Formula, Symmetry, Case, Theory, Remark, Result, measured
Ca3SiO5 (tricalcium silicate), "P6_3mc, No. 186", "neutral Ca vacancy (V_{Ca}), periodic cell with 36 atoms", DFT (PBEsol), doubtful, calculated largest gap near E_F 3.629 eV; calculated energy gap between occupied and unoccupied states 0.388 eV, -
Ag5PO4Te, "P4/nmm, No. 129", "Sb-for-Te substitution (Sb_{Te}), 1 out of 4", optB88-vdW, -, calculated largest gap near E_F 0.231 eV; calculated energy gap between occupied and unoccupied states 0.000 eV, -
SrO6Br2, "Cc, No. 9", "S-for-O substitution (S_{O}) (site 6 of 6), 1 out of 24", r²SCAN+rVV10, -, calculated largest gap near E_F 3.521 eV; calculated energy gap between occupied and unoccupied states 3.521 eV, -
CdP2, Pna21, "In substituting for P (site 1 of 2), 1 in 32", DFT (r2SCAN), -, calculated largest gap near E_F 0.664 eV; calculated energy gap between occupied and unoccupied states 0.664 eV, undoped CdP2 (phase not stated): band gap 1.93 eV (approximate)
GaSe, P-6m2, "Pb substituting for Se (site 2 of 2), 1 in 16", r²SCAN+rVV10, -, calculated largest gap near E_F 0.306 eV; calculated energy gap between occupied and unoccupied states 0.000 eV, "undoped GaSe (P-6m2): band gap 2.03 eV (300 K, quoted from Bube 1960)"
TiSi7C8, Cm, "neutral C-on-Si antisite (site 5 of 7), 64-atom cell", DFT (PBEsol), doubtful: the cell isn't fully relaxed, calculated largest gap near E_F 1.544 eV; calculated energy gap between occupied and unoccupied states 1.544 eV, -
Cs2Al2As2O9, P-1, "Sb substituting for As, 1 in 4", AM05, -, calculated largest gap near E_F 3.498 eV; calculated energy gap between occupied and unoccupied states 3.498 eV, -
ZrHfS2Te2, -, "neutral Hf vacancy (V_{Hf}) in a sheet, periodic cell with 36 atoms", hybrid DFT (HSE06), -, calculated largest gap near E_F 0.734 eV, -
Ga5In2Sb7, "I-4m2, No. 119", "Zn-for-Ga substitution (Zn_{Ga}) (site 1 of 3), 1 out of 10", hybrid DFT (HSE06), -, calculated largest gap near E_F 0.342 eV; calculated energy gap between occupied and unoccupied states 0.000 eV, -
TiBa2Se4, "P2_1/m, No. 11", "neutral O in an interstitial position (O_{i}), periodic cell with 28 atoms", hybrid DFT (HSE06), -, calculated largest gap near E_F 2.772 eV; calculated energy gap between occupied and unoccupied states 2.772 eV, -
BeNaAs, "P6_3/mmc, No. 194", "Pb-for-Na substitution (Pb_{Na}), 1 out of 8", r²SCANh, -, calculated largest gap near E_F 1.049 eV; calculated energy gap between occupied and unoccupied states 0.000 eV; total spin moment per cell 1 μ_B; maximum local spin moment 0.167 μ_B, -
BiInRb2I6, "R3, No. 146", -, PBE0-1/3, -, calculated largest gap near E_F 3.061 eV; calculated energy gap between occupied and unoccupied states 3.061 eV, -
B4PAsSb2, "R3m, No. 160", -, hybrid DFT (HSE06), -, calculated largest gap near E_F 1.127 eV; calculated energy gap between occupied and unoccupied states 1.127 eV, -
TaBiCa2O6, "R-3, No. 148", "neutral interstitial O (O_{i}), periodic cell with 30 atoms", DD-r²SCANH, "doubtful: the cells may differ in a second way, such as a distortion that only some of them made, so their differences needn't come from the stated change", calculated largest gap near E_F 4.548 eV; calculated energy gap between occupied and unoccupied states 4.548 eV, -
AlGaSe3, -, "neutral Al antisite on the Ga site (Al_{Ga}) in a sheet, periodic cell with 30 atoms", hybrid DFT (HSE06), -, calculated largest gap near E_F 2.769 eV; calculated energy gap between occupied and unoccupied states 2.769 eV, -
ZnCaTeO5, "C2/c, No. 15", "Cd-for-Zn substitution (Cd_{Zn}), 1 out of 4", DFT (r2SCAN), -, calculated largest gap near E_F 2.486 eV; calculated energy gap between occupied and unoccupied states 2.486 eV, -